| Crystal | Space group | System | Theory | Remark | Result | experimental value |
|---|---|---|---|---|---|---|
| V3C2N | Immm | +1.5% biaxial strain in the (001) plane, other dimensions held | rVV10 | - | calculated band gap 0.00 eV | - |
| CaBi₂O₄ | R-3m, rhombohedral | constrained to the SrBi₂O₄ lattice | r²SCAN+rVV10 | without LO-TO splitting | highest zone-center phonon frequency 695 cm⁻¹ | - |
| Cu2InGa | P4/mmm | - | GGA-PBEsol | - | lowest optical phonon at the zone centre (negative if imaginary) 80.15 cm⁻¹ | - |
| ScRhPd₂ | P4/mmm, tetragonal | - | r²SCAN | - | formation energy -0.74 eV per atom | - |
| Mg₂Hg₂Se₃Te | P3m1, trigonal | - | GGA-PBEsol | - | elastic constant C44 11.36 GPa; Poisson's ratio (Hill average) 0.369; longitudinal speed of sound in a polycrystal 3.293 km/s; transverse speed of sound in a polycrystal 1.502 km/s; elastic Debye temperature 163.9 K | - |
| tetragonal yttrium orthoniobate | - | uniaxially strained by +1.5% along [001] | GGA-PBEsol | - | static dielectric constant 20.3 | - |
| Zn2CdHgS3Se | Pm | +1.2% biaxial strain in the (001) plane | HSE | - | lowest optical phonon at the zone centre (negative if imaginary) 33.60 cm⁻¹ | - |
| In5P2As2Sb | Cm | +1.6% uniaxial strain along [100], other dimensions held | optPBE-vdW | - | energy relative to the unstrained cell 2.083 meV/atom; uniaxial stress, positive in tension 1.385 GPa | - |
| AuCoS₂ | P6₃/mmc, hexagonal | - | M11-L | - | hole mass (harmonic mean over directions) 0.590 m_e | - |
| GaGeSbSe₄ | R3m, rhombohedral | - | rVV10 | - | density of states within about 0.2 eV of the Fermi level 0.186 states/eV per atom | - |
| gamma-trisilicon tetranitride | - | - | DFT-LDA | - | formation energy -1.44 eV per atom | formation enthalpy -776 kJ/mol (powder, oxide melt drop solution calorimetry) |
| Ag₈Ge | I4/mmm, tetragonal | - | GGA-PBEsol | - | density of states within about 0.4 eV of the Fermi level 0.274 states/eV per atom; shear modulus (Hill average) 29.92 GPa; Young's modulus (Hill average) 82.59 GPa; elastic constant C11 164.5 GPa; elastic constant C12 74.87 GPa; elastic constant C13 104.1 GPa | - |
| Al₂S₂Se | Immm, orthorhombic | - | optB88-vdW | - | hole mass (harmonic mean over directions) 0.455 m_e | - |
| SrV2O6 | C2/m | - | r²SCAN | - | lowest optical phonon at the zone centre (negative if imaginary) 86.66 cm⁻¹; mean electronic relative permittivity 4.553; long-wavelength refractive index (mean over directions) 2.134 | - |
| TaRhRu | P6₃/mmc, hexagonal | - | PET-OMat-S (machine-learned potential) | - | lowest optical phonon at the zone centre (negative if imaginary) 17.11 cm⁻¹ | - |
| W₃Ti | P4/mmm, tetragonal | - | PET-OMAD-S (machine-learned potential) | without LO-TO splitting | highest zone-center phonon frequency 303 cm⁻¹ | - |
| In₃AlPAs₃ | R3m, rhombohedral | uniaxially strained by -3% along [1-100] | GGA-PBEsol | - | lowest optical phonon at the zone centre (negative if imaginary) 34.54 cm⁻¹ | - |
| RbKLi₂Se₂ | P4mm, tetragonal | ε_biax = +3% in the (110) plane, all other strains zero | GGA-PBEsol | - | calculated band gap 2.18 eV | - |
| La4Ag2O | I4/mmm | - | HSE12s | - | calculated band gap 0.00 eV | - |
| NiAs-type IrSn | - | - | r²SCAN+SOC | - | density of states within about 0.2 eV of the Fermi level 0.414 states/eV per atom; mean Fermi velocity 7.220 10⁵ m/s | - |
| ZnPbPAs | R3m, rhombohedral | constrained to the ZnSnPAs lattice | r²SCAN | - | mean distance to the nearest neighbour 2.455 Å; mean distance from the Pb site to its 4 nearest neighbours 2.642 Å | - |
| Cs₅CuSbAs | R3m, rhombohedral | - | GGA-PBEsol | - | mean electron effective mass 0.21 electron masses | - |
| GaAlN2 | P-4m2 | -0.8% biaxial strain in the (001) plane | DFT-LDA | - | energy relative to the unstrained cell 1.354 meV/atom; mean in-plane stress, positive in tension -2.256 GPa | - |
| VW2 | I4/mmm | +3% shear strain between [001] and [110] | r²SCAN | - | density of states within about 0.2 eV of the Fermi level 0.447 states/eV per atom; mean Fermi velocity 6.779 10⁵ m/s; energy relative to the unstrained cell 3.537 meV/atom; shear stress 2.724 GPa | - |